First-principles data

orthorhombic La3BN4 (Cmc21) by r2SCANh => energy of formation -1.57 eV/atom
tetragonal Cr2VO6 (P42/mnm) by DFT-HSE06 => band gap by HSE06 0.00 eV
tetragonal Na2PdH3 (P4/mmm) by DFT-HSE06 => energy of formation -0.27 eV/atom
orthorhombic lithium cyanide (Pmmn) by DFT-r2SCAN => net moment 0.00 μB/atom
tetragonal Tl2Cd3Te4 (P-4m2) by r2SCAN+rVV10 => density 6.77 g/cm³, energy above competing phases 29 meV/atom, cohesive energy 2.50 eV/atom
EuIn2 (P-6m2) by DFT-PBE => volume 28.5 Å³/atom; vs experiment: EuIn2 (P63/mmc): volume = 28.11 Å³/atom (diffraction)
tetragonal CaFe2AsP (P4/mmm) by DFT-PBEsol => theoretical band gap 0.00 eV
orthorhombic ZrSnS3 (Pnma) by DFT-HSE06 => theoretical band gap 1.52 eV; vs experiment: band gap = 1.16 eV (powder, optical measurement)
monoclinic K6LaSb3 (C2/m) by r2SCAN+rVV10 => net moment 0.00 μB/atom
tetragonal tungsten disilicide by DFT-PBE => density 9.72 g/cm³, energy above competing phases -250 meV/atom, cohesive energy 6.18 eV/atom, states at Fermi level 0.08 per eV per atom; vs experiment: density = 9.88 g/cm³ (tetragonal MoSi2 type)
monoclinic Sc2P3 (P21/c) by a learned potential, on a structure that the potential relaxed and DFT didn't => volume by a learned potential, on a structure that it relaxed and DFT didn't 17.84 Å³ per atom, formation energy by a learned potential, on a structure that it relaxed and DFT didn't -1.072 eV per atom, energy above rivals by a learned potential, on a structure that it relaxed and DFT didn't 236 meV per atom
triclinic Cs2Os2O9 (P1) by DFT-r2SCAN => energy of formation -1.34 eV/atom
monoclinic potassium dititanate (C2/m) by DFT-HSE06 => volume 15.7 Å³/atom
Ti6WB2 (Cmmm) by DFT-r2SCAN => net moment 0.00 μB/atom
hexagonal Zr2Cu3Al (P63/mmc) by DFT-r2SCAN => volume 15.7 Å³/atom
orthorhombic SrMo2O7 (Cmme) by DFT-r2SCAN => density 3.73 g/cm³, energy above competing phases 42 meV/atom, cohesive energy 5.74 eV/atom
tetragonal K4MgCr2F11 (P4/mmm) by r2SCAN+U => spin polarisation of a current along its best direction 0.0 %, largest altermagnetic splitting 0.00 eV, mean altermagnetic splitting 0.000 eV, lead of the best altermagnetic order over the best other 0.0 meV per magnetic atom
monoclinic KNaMgTe2 (C2/m) by DFT-PBE => net moment 0.00 μB/atom
monoclinic Mg2BeN2 (P21/c) by DFT-r2SCAN => density 3.08 g/cm³, energy above competing phases 137 meV/atom, cohesive energy 4.29 eV/atom
monoclinic LaLu(BO3)2 (P21/m) by DFT-PBE => net moment 0.00 μB/atom
Gd2OS2 (P21/c) by r2SCAN+rVV10 => shear modulus 45 GPa, Young's modulus 117 GPa
tetragonal BaPb2Bi (I4/mmm) by DFT-r2SCAN => volume 35.3 Å³/atom
Mn2F5 (Cmcm) by r2SCAN+U => density 3.29 g/cm³, energy above competing phases 9 meV/atom; vs experiment: Mn2F5 (phase not stated): density = 3.86 g/cm³ (powder, directly measured, not X-ray)
hexagonal Ta3VO6 (P63/mcm) by DFT-PBE => energy of formation -2.29 eV/atom
Li2SrAs2 (I4/mmm), start: HSE06 by G0W0 from HSE06 => least direct gap by G0W0 from HSE06 1.34 eV, excess of the least direct gap over the band gap by G0W0 from HSE06 0.68 eV
hexagonal zirconium trichloride (P63/mcm) by r2SCAN+rVV10 => density 3.13 g/cm³, energy above competing phases 9 meV/atom, cohesive energy 4.59 eV/atom, states at Fermi level 0.15 per eV per atom; vs experiment: ZrCl3 (phase not stated): density = 3 g/cm³ (291 K)
rhombohedral Zn2Fe3O8 (R-3m), double counting: following, kelvin: 600 by PBEsol+DMFT at 600 K => magnetic ions' share of the states at the poorer edge of that gap 44 %
orthorhombic Sc2HfCo (Cmcm) by DFT-PBE => volume 19.8 Å³/atom
monoclinic Mn9O8F2 (C2) by r2SCAN+U (remark: the magnetic order is undecided) => largest atomic moment 4.06 μB, magnetisation 0.00 T
NdVO4 (I41/amd), temperature: 1200 by PET-OMat corrected by r2SCAN => difference between the largest and the smallest expansion along the cell's axes, from 300 K to 1200 K, in dynamics under a potential corrected by DFT 7.4 10⁻⁶/K, size of the mean linear thermal expansion from 300 to 1200 K 5.6 10⁻⁶/K
tetragonal AlRuO4 (I41md) by a study of an altermagnet's splitting in HSE06 (with r2SCAN's k-mesh correction) (remark: from a coarse k-mesh) => mean altermagnetic splitting in HSE06 0.158 eV
rhombohedral LiAl2NbO6 (R3) by DFT-r2SCAN => volume 9.5 Å³/atom